First-principles data

compound & symmetry & case & method & remark & volume [Å³/atom] & lab value \\
\hline
C3H6N10O3 & P1, No. 1 & - & HSE06+D3(BJ) & - & 9.5 & volume 9.53 Å³/atom (296 K, diffraction) \\
SnNaF2Br & P2_1/m, No. 11 & - & PET-MAD-S 1.6 (machine-learned potential) & - & 20.7 & - \\
CoPt2Nb & P4/mmm, No. 123 & - & hybrid DFT (HSE06) & - & 14.2 & - \\
FeMnV & P4/nmm, No. 129 & - & DFT (LDA) & doubtful: the cell isn't fully relaxed & 10.8 & - \\
tetragonal β-bismuth oxide & - & -0.5% [110] uniaxial strain & DFT (PBEsol) & - & 16.7 & unstrained Bi2O3 (P-421c): volume 16.88 Å³/atom (diffraction) \\
Ti2WHfSi4 & Pmm2, No. 25 & - & MS-B86bl & - & 15.5 & - \\
CuUKS3 & Cmcm, No. 63 & +1% [001] uniaxial strain & DFT (PBEsol) & - & 22.8 & unstrained CuUKS3 (Cmcm): volume 23.66 Å³/atom (293 K, diffraction) \\
palmierite-type strontium orthovanadate & - & - & MACE-MPA-0 (machine-learned potential) & - & 14.7 & volume 14.10 Å³/atom (diffraction) \\
TiPtSi2 & Pmmm & - & DFT (r2SCAN) & - & 14.1 & - \\
trititanium aluminide & Pm-3n, No. 223 & - & DFT (LDA) & - & 15.7 & Ti3Al (P63/mmc): volume 16.72 Å³/atom (300 K, diffraction) \\
Rh4TiMg3 & P4/mmm, No. 123 & +3.6% [001] uniaxial strain & r2SCAN-L & - & 15.0 & - \\
AlGa3Au2Ca2 & Cm, No. 8 & at 4 GPa & DFT (r2SCAN) & - & 18.7 & - \\
Mn5FeCo6 & Cmmm & - & DFT (r2SCAN) & - & 11.5 & - \\
Sr2HgPAs & Cmc21 & - & DFT (r2SCAN) & - & 28.0 & - \\
mercurous iodide & I4/mmm, No. 139 & - & BEEF-vdW & - & 42.8 & volume 34.92 Å³/atom (150 K, diffraction) \\
Sn4SSe3 & P4/mmm, No. 123 & - & PET-OMAD-S (machine-learned potential) & - & 25.7 & - \\
NiAs-type AlAs & P63/mmc & -1% biaxial strain in the (0001) plane & DFT (PBEsol) & - & 17.9 & unstrained AlAs (F-43m): volume 22.67 Å³/atom (diffraction) \\
BiMgSeS & R3m, No. 160 & - & PET-OMat-S (machine-learned potential) & - & 23.3 & - \\
Mn2C & Pnnm, No. 58 & - & DFT (r2SCAN) & doubtful & 10.6 & - \\
strontium aluminum tantalate & P4/mmm, No. 123 & P4/mmm-ordered, unlike-pair fraction 67% & PET-OMat-S (machine-learned potential) & - & 12.3 & - \\
HgAg2Sc3 & P4/mmm, No. 123 & - & DFT (r2SCAN) & - & 20.4 & - \\
SnMg2SiAs4 & I-4, No. 82 & (100) plane strained biaxially by -2% & DFT (PBEsol) & - & 25.0 & - \\
IrCaNaH6 & P4/nmm, No. 129 & (001) plane strained biaxially by +0.8% & CHGNet 0.3.0 (machine-learned potential) & - & 11.0 & - \\
CoPt2Fe2Mn & P4/mmm, No. 123 & - & AM05 & - & 12.8 & - \\